Calculated properties

CsCl-type SrO by rSCAN => computed direct gap E_g,dir 3.381 eV; vs measured: SrO (Fm-3m): smallest direct gap = 5.79 eV (at X, at an unstated temperature, by optical measurements, on a single crystal)
CF3I (Cmce, orthorhombic), at 0.5 GPa by HSE06+D3(BJ) => computed direct gap E_g,dir 4.746 eV, hole eff. mass (directional harmonic avg.) 1.674 m_e
C10H24P2O4 (C2/m) by CAM-B3LYP => computed direct gap E_g,dir 8.406 eV
Pb2MgSe3 (Immm) by WC => computed direct gap E_g,dir 1.202 eV
PtK2I3Br (Amm2, orthorhombic) by DFT-r2SCAN => computed direct gap E_g,dir 1.366 eV
ZnCu2SiTe2Se2 (Fmm2, orthorhombic), at 8 GPa by evGW0@r2SCAN => computed direct gap E_g,dir 1.102 eV
SnTi2PbO6 (Amm2, orthorhombic), -1% uniaxial strain along [100] by DFT-r2SCAN => computed direct gap E_g,dir 1.590 eV
SnO (Cmce, orthorhombic), at 6 GPa by GLLB-SC => computed direct gap E_g,dir 2.287 eV; vs measured: SnO (P4/nmm) at ambient pressure: smallest direct gap = 2.27 eV
ordered AgCd0.5Zn1.5GaS4 (P1, triclinic), -1.5% uniaxial strain along [010] by HSEsol => computed direct gap E_g,dir 2.530 eV
Sn2BiNaO6 (C2/m, monoclinic) by DFT-HSE06 => computed direct gap E_g,dir 3.586 eV, hole eff. mass (directional harmonic avg.) 1.941 m_e
Ba3SrNb2O9 (P-3m1) by B3PW91 => computed direct gap E_g,dir 4.809 eV
Ca3HfTiO7 (I4mm), at 16 GPa by DD-PBE0 => computed direct gap E_g,dir 4.172 eV